DFT results

[r²SCAN+rVV10] GeSb2Se6 (P2), without spin polarization: density = 5.35 g cm⁻³, cohesive energy Ec = 3.09 eV atom⁻¹
[DFT-r2SCAN] Sc3AlCrN5 (Cm): largest local moment = 2.38 μ_B, magnetization = 0.00 T, magnitude of the spin polarization at the Fermi level = 0.00 %, energetic preference for ferromagnetism over the lowest-lying alternative ordering = -71 meV per magnetic atom
[DFT-r2SCAN] Ti2GeO2 (Immm) (remark: the magnetic order is undecided): largest local moment = 0.08 μ_B, magnetization = 0.01 T, magnitude of the spin polarization at the Fermi level = 2 %, energetic preference for ferromagnetism over the lowest-lying alternative ordering = 1 meV per magnetic atom
[DFT-r2SCAN] Mn5Si3-type Zr5Si3: net spin moment = 0.00 Bohr magnetons per atom
[r²SCAN+rVV10] V2O5 (C2): V/N = 11.5 Å^3/atom; vs observed: V2O5 (Pmmn): volume 12.65 Å³/atom (diffraction)
[r²SCAN+rVV10] NaV3O8 (P21/m): bulk modulus K = 62 GPa
[DFT-r2SCAN] infinite-layer LaNiO2: density = 7.26 g cm⁻³, ΔE vs. competing phases = 145 meV per atom, cohesive energy Ec = 6.02 eV atom⁻¹, DOS at the Fermi level = 0.10 per eV per atom
[DFT-r2SCAN] BaLa3O3 (P3m1): E_f = -2.50 eV atom⁻¹